| Crystal | Symmetry | Method | Remark | Result | experimental value |
|---|---|---|---|---|---|
| trigonal W4Cr2CN | P-3m1, no. 164 | DFT-PBE | doubtful | density 14.12 g/cc; mean distance to the closest neighbouring atom 2.259 angstrom; lattice parameter a 2.975 angstrom; unit-cell parameter c 13.27 angstrom; W-site bond length averaged over the 3 nearest neighbours 2.127 angstrom | - |
| tetragonal LaCu2Si2 | I4/mmm, no. 139 | DFT-PBE | - | density 6.204 g/cc; mean distance to the closest neighbouring atom 2.586 angstrom; lattice parameter a 4.163 angstrom; unit-cell parameter c 9.950 angstrom; Cu-site bond length averaged over the 4 nearest neighbours 2.439 angstrom | a = 4.152, c = 9.932 Å (ThCr2Si2 type, powder, 300 K, X-ray diffraction) |
| MgMnO3 | R-3 | DFT-PBE | not the ground state | density 4.261 g/cc; mean distance to the closest neighbouring atom 1.929 angstrom; lattice parameter a 4.982 angstrom; unit-cell parameter c 13.84 angstrom; Mn-site bond length averaged over the 6 nearest neighbours 1.917 angstrom | a = 4.945, c = 13.73 Å (ilmenite, 298 K) |
| NbZrWN3 | I4mm | DFT-PBE | - | density 10.24 g/cc; mean distance to the closest neighbouring atom 2.171 angstrom; lattice parameter a 3.149 angstrom; unit-cell parameter c 13.40 angstrom; W-site bond length averaged over the 6 nearest neighbours 2.227 angstrom | - |
| InGe | F-43m | DFT-PBEsol | - | density 5.439 g/cc; mean distance to the closest neighbouring atom 2.649 angstrom; lattice parameter a 6.117 angstrom; In-site bond length averaged over the 4 nearest neighbours 2.649 angstrom | - |
| tetragonal NbTaGe2 | P4/mmm, no. 123 | DFT-PBE | - | density 9.575 g/cc; mean distance to the closest neighbouring atom 2.627 angstrom; lattice parameter a 3.716 angstrom; unit-cell parameter c 5.264 angstrom; Ge-site bond length averaged over the 6 nearest neighbours 2.629 angstrom | - |
| SiPCl | Ima2 | PBE+D3(BJ) | - | density 2.109 g/cc; mean distance to the closest neighbouring atom 2.200 angstrom; lattice parameter a 5.613 angstrom; b 4.955 angstrom; unit-cell parameter c 10.70 angstrom; Cl-site bond length averaged over the 2 nearest neighbours 2.315 angstrom | - |
| A15 V3Sn | - | DFT-r2SCAN | - | density 7.482 g/cc; mean distance to the closest neighbouring atom 2.543 angstrom; lattice parameter a 4.940 angstrom; V-site bond length averaged over the 14 nearest neighbours 2.870 angstrom | a = 4.99 Å (polycrystal, powder X-ray diffraction) |
| TiPtSi | F-43m | DFT-PBE | - | density 8.784 g/cc; mean distance to the closest neighbouring atom 2.553 angstrom; lattice parameter a 5.896 angstrom; Si-site bond length averaged over the 4 nearest neighbours 2.553 angstrom | - |
| monoclinic Ti2CoNiSi2 | P2_1/m, no. 11 | DFT-PBE | - | density 5.681 g/cc; mean distance to the closest neighbouring atom 2.391 angstrom; lattice parameter a 6.142 angstrom; b 3.676 angstrom; unit-cell parameter c 6.979 angstrom; angle between the a and c axes of the conventional cell 90.67 degrees | - |
| alpha-molybdenum diboride | P6/mmm, no. 191 | DFT-PBEsol | - | density 7.532 g/cc; mean distance to the closest neighbouring atom 1.960 angstrom; lattice parameter a 3.019 angstrom; unit-cell parameter c 3.284 angstrom; Mo-site bond length averaged over the 12 nearest neighbours 2.395 angstrom | density = 7780 kg/m³, or 7.78 g/cm³ (AlB2 type), a = 3.05, c = 3.113 Å (AlB2 type, high-temperature form) |
| PdIn2Si2 | P-3m1 | DFT (LDA) | - | density 6.585 g/cc; mean distance to the closest neighbouring atom 2.546 angstrom; lattice parameter a 3.689 angstrom; unit-cell parameter c 8.390 angstrom; In-site bond length averaged over the 7 nearest neighbours 2.861 angstrom | - |